compound & space group & system & functional & remark & result & observed \\
\hline
monoclinic TiPtSe₄ & P2/m & - & r2SCAN+D3(BJ) & doubtful: the gap is so narrow that the bands may be crossed or inverted & calculated bandgap 0.10 eV & - \\
ε-iron & - & - & DFT (PBE) & doubtful & mean atomic volume 10.2 Å³ per atom & Fe (Im-3m): volume = 11.73 Å³/atom (diffraction) \\
rhombohedral AlB₃N₂P₂ & R3m & - & GFN1-xTB (tight binding) & - & shear modulus (VRH average) 95.53 GPa; modulus of elasticity (Hill average) 242.1 GPa; c11 292.6 GPa; c12 133.5 GPa; c13 84.17 GPa; c33 371.1 GPa & - \\
orthorhombic HfSiO₄ (hafnium silicate) & Cmmm & +4.5% [010]/[100] shear strain & GW (G0W0@PBE) & - & calculated direct band gap 3.883 eV & - \\
cubic ordered HgTe₀.₂₅Se₀.₇₅ & P4̄3m & (001) in-plane biaxial strain of +3% & PET-OMat-S (machine-learned potential) & - & mean atomic volume 32.8 Å³ per atom & - \\
trigonal GaAlBP₃ & P3m1 & - & DFT (PBE) & - & hole effective mass (harmonic mean over directions) 0.335 m0 & - \\
BaPb2C2O6F2 & R-3m & -0.75% biaxial strain in the (10-10) plane & rev-vdW-DF2 & - & mean atomic volume 13.8 Å³ per atom & unstrained BaPb2C2O6F2 (R-3m): volume = 14.03 Å³/atom (293 K, diffraction) \\
trigonal ScGe₂GaSe₅ & P3m1 & - & DFT (PBEsol) & doubtful & N(E) within ~0.2 eV of EF 0.091 states/eV per atom & - \\
tetragonal Cr₄MoGe₃ & I4/mcm & - & DFT (PBE) & - & max. atomic spin moment ms 1.820 μB & - \\
orthorhombic ordered WS₁.₅Te₀.₅ & Imm2 & uniaxial strain ε = +1% along [100] & PBE+D3(BJ) & - & mean atomic volume 19.5 Å³ per atom & - \\
tetragonal RuNiAl₂ & P4/mmm & - & DFT-LDA & - & enthalpy of formation -0.75 eV/atom & - \\
trigonal Al₅InN₆ & P31m & - & r2SCAN meta-GGA & - & enthalpy of formation -1.36 eV/atom & - \\
CdHgPCl & Pmm2 & -1.2% biaxial strain in the (010) plane & DFT (PBE) & - & conduction-band effective mass 0.17 m0 & - \\
orthorhombic W₂Ta₃ & Fmmm & uniaxial strain ε = -3% along [100] & EAM (force field) & - & E_strained − E_unstrained 10.12 meV per atom; uniaxial stress (tension positive) -6.274 GPa & - \\
LaLuO3 & P3m1 & -1% uniaxial strain along [0001] & PBE0@PBE & - & calculated direct band gap 7.100 eV & LaLuO3 (Pnma): optical gap = 5.6 eV (at an unstated temperature, on a single crystal) \\
PbSnTe2 & R-3m & - & DFT-LDA & - & lattice parameter a 4.447 angstrom; unit-cell parameter c 21.82 angstrom; density 7.747 g/cm^3; average nearest-neighbor distance ⟨dNN⟩ 3.130 angstrom & - \\